Crystal, Symmetry, System, observed, Functional, Remark, Calculated band gap [eV]
Cs2Rb2HgSb2, R-3m, -, -, HSE06, -, 1.3
ordered Zn0.8Hg0.2O, I4/m, -, -, PBEsol, -, 0.0
Cs2RbSbF6, Fm-3m, -, -, PBE0, -, 5.9
In6GaP2Sb5, R3m, at 6 GPa, -, PBEsol, -, 0.0
HgO, F-43m, -, "HgO (montroydite, Pnma): band gap = 1.9 eV", MS-PBEl, -, 0.0
A15 V3Co, -, biaxially strained by -1% in the (110) plane, -, HSE06, -, 0.0
Hf3Cu4SiGe, P-6, -, -, HSE06, -, 0.0
CsAlTe2, Immm, at p = 8 GPa, -, HSE06, -, 1.7
PdO2F2, P-1, at p = 0.5 GPa, -, evGW0@PBEsol, -, 2.8
C28H12F4N4O2S2, P-1, at p = 2 GPa, -, HSE06+D3(BJ), -, 0.8
LaCr4Se8, R-3m, FM state, -, HSEsol, -, 0.0
Mn5HgSe3Te3, P3m1, -, -, r2SCAN, -, 0.0
AlSeCl, Pmmn, at p = 1 GPa, -, vdW-DF-cx, -, 1.3
CoNi3Sn2, P-3m1, biaxially strained by -1.2% in the (0001) plane, -, r2SCAN, -, 0.0
BaSc2Te4O12, P-1, uniaxial strain ∥ [100]: -1.2%, -, sX-LDA, -, 4.4
SrAsH, R3m, biaxially strained by +0.75% in the (0001) plane, -, HSE06, -, 1.4
β-mercury(II) sulfide, F-43m, -, "HgS (F-43m): optical gap = 0.54 eV (film, absorption edge from transmission and reflection)", ωB97X, -, 4.6
LuScNi2Ga4, Amm2, -, -, WC, -, 0.0
ScAgCu2F8, I-4, biaxially strained by +1.2% in the (001) plane, -, HSE06, -, 3.0
Ti2SiBiTe2, P-4m2, -, -, r²SCAN+D3(BJ), -, 0.0
Ba2La2Cu2Se3S3, Pm, +4.5% biaxial strain in the (001) plane, -, PBEsol+D3(BJ), -, 1.1
LiFeI4, P2/m, "AFM, alternating (100) planes", -, HSE03, doubtful: a label or description may not fit the structure that was computed, 0.9
TaNbV2S6, R3, -, -, v2-sregTM, -, 0.0
Y4Hf3, I4/mmm, biaxially strained by +2% in the (001) plane, -, HSE06, -, 0.0
Mg2SnO4, C2/m, -, -, HSE06, -, 4.2
Pb3Hg3SeTe5, Cm, -, -, N12, -, 0.6
sodium aluminum hexafluoride, I4/mmm, at p = 20 GPa, -, HSE06, -, 8.1
TaSbRh6, P4/mmm, uniaxial strain ∥ [110]: -1.2%, -, rMS-RPBEl, -, 0.0
PtSn4, Ccce, uniaxial strain ∥ [100]: +1%, "unstrained PtSn4 (orthorhombic PtSn4 type, Ccce): band gap = 0 eV (metallic, no gap)", HSE12, -, 0.0
platinum monoboride, I4/mmm, -, -, r2SCAN, -, 0.0
NiPdTi2, Pm, -, -, r2SCAN, -, 0.0
C3H6N10O3, P1, at 8 GPa, -, HSE06+D3(BJ), -, 2.0